Simulation summary

MgZrNiPt in F-43m was studied in r²SCAN, where its average interband contribution to Im(ε) in the 800–2500 nm range equals 53.
rock-salt RbBr in Fm-3m was studied in r²SCAN+rVV10, where its bulk/shear modulus ratio equals 2.11, its v_l equals 2.74 km s⁻¹, its shear-wave speed c_s equals 1.48 km s⁻¹, its v_m equals 1.65 km s⁻¹, its Debye temperature T_D equals 143 K and its minimum lattice thermal conductivity equals 0.27 W m⁻¹ K⁻¹. Experiment gives it a longitudinal speed of sound of 2.591 km/s (isotropic speed), a transverse speed of sound of 1.403 km/s (isotropic speed) and a Debye temperature of 131 K (calorimetric, limit T to 0 K).